Crystal, Space group, System, Theory, Remark, Result, experimental value
Al5P3Sb2, No. 119, -, mTASK, -, calculated energy gap 1.88 eV, -
SrRh2Sn2, No. 139, -, GGA-PBEsol, -, calculated energy gap 0.00 eV, -
hcp manganese metal, No. 194, -, SCAN, -, average volume per atom 10.4 Å³/atom, "Mn (I-43m): volume = 12.21 Å³/atom (298 K, diffraction)"
Ga2AlB2Sb5, Cm, -, B3LYP, -, calculated energy gap 1.21 eV, -
W3VSi2C6, No. 156, -, r²SCAN, -, crystallographic density Dx 8.605 g/cc; nearest-neighbor distance averaged over all atoms 1.947 Å; lattice constant a 3.113 Å; c-axis lattice parameter 16.81 Å; mean V-site bond distance (CN = 4) 1.955 Å, -
Ga3AlP4, R3m, -, PET-OMAD-S+D3(BJ) (machine-learned potential), -, average volume per atom 19.7 Å³/atom, -
HgGaBr4, No. 2, same cell size and shape as HgGaCl4, HSE06+D3(BJ), without LO-TO splitting, highest phonon wavenumber at q = 0 (without LO–TO splitting) 309 cm^-1, -
FeRu3Al4, P4/mmm, -, HSE, -, C13 77.31 GPa; C33 356.5 GPa; C44 67.13 GPa; largest local spin magnetic moment μ_spin 2.722 Bohr magnetons; Poisson's ratio νH in the Hill approximation 0.179; longitudinal wave velocity of the polycrystalline aggregate 5.658 km/s, -